Calculated properties

Task: estimate the LDA result for InAl₄P₄As (space group I-4) (remark: doubtful).
Answer: electron effective mass m* 0.32 m_e

Task: estimate the r²SCAN+D3(BJ)-ATM result for C₆H₆In₂F₂O₄ (space group P-1) (under an applied pressure of 2 GPa).
Answer: atomic volume 10.0 Å^3/atom

Task: estimate the BEEF-vdW result for FeCoAl intermetallic (space group I4mm) (using the FeCoGa cell parameters).
Answer: DOS within ~0.2 eV of E_F 0.659 states/eV per atom, average Fermi velocity 3.685 10⁵ m/s, spin polarization near E_F -38.63 % and maximum local spin moment 2.371 Bohr magnetons

Task: estimate the PBEsol result for TiNi₂Ga intermetallic (space group P4/mmm) (+1.6% biaxial strain parallel to (001)).
Answer: DOS within ~0.2 eV of E_F 0.836 states/eV per atom, average Fermi velocity 2.346 10⁵ m/s, strain energy 4.026 meV per atom and mean in-plane stress (negative in compression) 3.509 GPa

Q: What does r2SCAN give for PdNiSi (palladium nickel silicide) (space group P4/nmm)?
A: The atomic volume is 12.6 Å^3/atom.

Q: What does EV93 give for a 2D form of gadolinium iodide?
A: The ionisation energy is 5.48 eV.

Task: estimate the MEAM (force field) result for Cr3Si-type Ti₃Pt.
Answer: atomic volume 16.5 Å^3/atom
Measurements on Ti3Pt (Pm-3n) find a volume of 15.91 Å³/atom (diffraction).

Q: What does BEEF-vdW give for BaSrHgSi (barium strontium mercury silicide) (space group F-43m)?
A: The bulk elastic modulus is 30 GPa.

Task: estimate the PBEsol result for Co₃IrNi₄ intermetallic (space group P4/mmm).
Answer: DOS within ~0.2 eV of E_F 1.351 states/eV per atom, spin polarization near E_F -59.36 % and maximum local spin moment 1.710 Bohr magnetons

Q: What does PBEsol give for FeCoGa intermetallic (space group P3m1) (using the FeCoAl cell parameters)?
A: The magnetic moment per atom is 0.78 μB per atom.

Q: What does PBEsol give for Ge₂MgS₂Te (space group P-3m1)?
A: The electron effective mass m* is 0.22 m_e.

Task: estimate the r²SCAN+SOC result for Ba2PdCu3Ga4 (space group P-4m2).
Answer: atomic volume 21.1 Å^3/atom